- Ti2Ir2Au (P4/mbm), Co substituting for Ir, 1 in 12: r²SCAN near-Fermi-level density of states (DOS, window half-width ≈ 0.4 eV) 0.558 states/eV per atom
- orthorhombic Cs$_2$Mn$_3$Te$_4$ (Ibam), bismuth replacing tellurium (Bi$_\text{Te}$), 1 of 16 replaced: MS-PBEl (remark: not the ground state) total magnetization of the cell 59 Bohr magnetons, highest spin moment of any atom 4.432 Bohr magnetons
- trigonal Y$_3$Sb$_2$Se (11$\bar{2}$0) surface (P$\bar{3}$m1), d$_{slab}$ = 4.2 Å: HSE06 (remark: doubtful: it includes the strain energy of another functional's geometry) surface energy σ 0.90 J/m²
- orthorhombic Ba$_2$Au$_4$Ga$_3$Sn (C222), nickel replacing gold (Ni$_\text{Au}$) (site 2 of 3), 1 of 12 replaced: r²SCAN unit-cell edge length a 6.667 Å, b-axis lattice constant 6.661 Å, c 10.53 Å, average bond length at the dopant site (4 nearest neighbors) 2.441 Å, relative change in mean atomic volume -1.360 %
- rhombohedral Ga$_6$AlN$_3$P$_4$ (R3m), neutral nitrogen antisite on the phosphorus site (N$_\text{P}$) (site 2 of 4), cell size N$_{atoms}$ = 56: HSE06 calculated highest occupied to lowest unoccupied eigenvalue gap 0.000 eV
- CaAl2O4 (P21/m), Fe substituting for Al (site 1 of 2), 1 in 8: AM05 calculated highest occupied to lowest unoccupied eigenvalue gap 0.609 eV
- Pt5AgSi (P4/mmm), neutral Pt vacancy (11-fold site), 28-atom cell, from the pure elements: PET-OMAD-S (machine-learned potential) defect formation enthalpy ΔH$_f$ 1.50 eV
- monoclinic LaAs$_2$ (P2$_1$/c): r²SCAN calculated band-gap energy 0.32 eV
- trigonal Cu$_2$Al (10$\bar{1}$0) surface (P$\bar{3}$m1), d$_{slab}$ = 10.7 Å: LDA (remark: doubtful: it includes the strain energy of another functional's geometry) surface energy σ 1.87 J/m²
- orthorhombic CaAuIn$_2$ (001) surface (Cmcm), d$_{slab}$ = 11.3 Å: HSE06 work function 4.11 eV
- WAlC2 (P3m1), B substituting for C (next to 1 Al and 3 W), 1 in 18: r²SCAN substitution energy E$_{sub}$ 0.54 eV
- Bi2O2Se (C2/c), (100) surface, 16.5 Å film: WC valence band maximum below the vacuum level 4.50 eV [measured: Bi2O2Se (I4/mmm): ionisation energy 5.1 eV (n-type, valence band level)]
- Co2ZnSi (Fm-3m), (110) surface, 7.9 Å film: GGA-PBEsol work function 5.06 eV
- chalcopyrite AgAlS2 (I-42d): revPBE0 calculated largest spacing between adjacent energy levels near the Fermi level 4.011 eV, calculated highest occupied to lowest unoccupied eigenvalue gap 4.011 eV [measured: band gap 3.13 eV (single crystal, room-temperature gap)]
- orthorhombic TaWSe$_3$Te (Imm2), neutral copper interstitial (Cu$_\text{i}$), 24-atom supercell, elemental reference states: LDA (remark: doubtful: it includes the strain energy of another functional's geometry) defect formation enthalpy ΔH$_f$ 0.25 eV
- tetragonal HfIrAl$_5$ (P4/mmm), titanium replacing hafnium (Ti$_\text{Hf}$), 1 of 4 replaced: HISS near-Fermi-level density of states (DOS, window half-width ≈ 0.4 eV) 0.253 states/eV per atom
- monoclinic W$_6$Ag (C2/m): EAM (force field) (remark: without LO-TO splitting) highest Γ-point phonon frequency 224 cm⁻¹
- trigonal Zr$_3$IrGa$_5$ (P31m), neutral zirconium vacancy defect (Vac$_\text{Zr}$), 27-atom supercell, elemental reference states: GGA-PBEsol defect formation enthalpy ΔH$_f$ 2.70 eV
- monoclinic Hf$_2$SnSe$_5$Te (Cm), neutral tin self-interstitial (Sn$_\text{i}$), cell size N$_{atoms}$ = 27: optB88-vdW calculated highest occupied to lowest unoccupied eigenvalue gap 0.000 eV
- Fe6Ga2Al (C2/m), (100) surface, 7.9 Å film: GGA-PBEsol highest spin moment of any atom 2.921 Bohr magnetons
- trigonal BiSeBr (P3m1): rVV10 average volume per atom 32.2 A^3/atom
- monoclinic NaOH, neutral hydrogen vacancy defect (Vac$_\text{H}$), cell size N$_{atoms}$ = 24: r²SCAN (remark: doubtful) highest spin moment of any atom 0.721 Bohr magnetons
- orthorhombic NiCu$_3$ (Pmmn): LDA near-Fermi-level density of states (DOS, window half-width ≈ 0.2 eV) 0.443 states/eV per atom
- monoclinic LaNi$_8$P$_2$ (C2/m), neutral nickel vacancy defect (Vac$_\text{Ni}$) (next to 9 Ni and 2 P), 33-atom supercell, elemental reference states: rMS-RPBEl (remark: doubtful: it includes the strain energy of another functional's geometry) defect formation enthalpy ΔH$_f$ 1.30 eV
- monoclinic TaCo (P2$_1$/m): GGA-PBEsol average volume per atom 13.9 A^3/atom
- VNi5P (P4/mmm): HSE06 magnetic moment 0.30 μ_B/atom
- Cd4ZnS4Se (Cm), neutral Se-on-Cd antisite (site 3 of 4), 30-atom cell, from the pure elements: r²SCAN+D4 defect formation enthalpy ΔH$_f$ 3.29 eV
- Li2SiO3 (Cmc21), neutral Li-on-Si antisite, 36-atom cell: LDA total magnetization of the cell 3 Bohr magnetons, highest spin moment of any atom 1.144 Bohr magnetons
- tetragonal Ru$_{12}$Al$_2$Ga (I4/m): PET-OMat-S (machine-learned potential) incompressibility 247 GPa
- tetragonal Pt$_4$Ni$_3$Sn (100) surface (I4/mmm), d$_{slab}$ = 7.8 Å: r²SCAN (remark: doubtful: the cell isn't fully relaxed) work function 4.93 eV
- KMnF3 (P21/m), (100) surface, 8.8 Å film: LDA+U (remark: not the ground state) EA 2.42 eV
- tetragonal TaAs$_2$ (101) surface (I4/mmm), d$_{slab}$ = 9.5 Å: GGA-PBEsol (remark: doubtful) near-Fermi-level density of states (DOS, window half-width ≈ 0.2 eV) 0.479 states/eV per atom